Computed values

Compound, Symmetry, System, Theory, Remark, Result, measured
Cs2Sn2Se5, C2/c, -, r²SCAN+rVV10, -, energy of formation -0.90 eV/atom, -
Zr₃Tc, Immm, -, r²SCAN, -, shear modulus 58 GPa; Young's modulus 149 GPa, -
Zn₃O(SO₄)₂, Cmcm, (001) face, "HSE06, as a correction to r²SCAN", from the mean of two faces 0.8 eV apart; about 1.7 eV more on a face of like energy, electron affinity by HSE06 2.53 eV; ionisation energy by HSE06 8.13 eV, -
Ba₂ZnWO₆, Fm3̄m, -, HSE06, -, volume 13.4 Å³/atom, volume = 13.37 Å³/atom (diffraction)
MnGa₂, P1̄, -, r²SCAN, -, volume 15.2 Å³/atom, -
Y₅Ga₃, P6₃/mcm, -, r²SCAN+rVV10, -, elongation of the equilibrium shape 1; flatness of the equilibrium shape 1.13; share of the equilibrium shape on its main form of face 25 %; mean surface energy of the equilibrium shape 1.271 J/m²; formation energy of a 5 nm particle -0.331 eV per atom; sphericity of the equilibrium shape 0.98, -
ThCu₄Al₈, I4/mmm, (100) face, r²SCAN, -, surface energy 1.09 J/m2, -
NiGeSb, Pbca, (010) face, RPBE, -, adsorption energy of COOH by RPBE 0.02 eV, -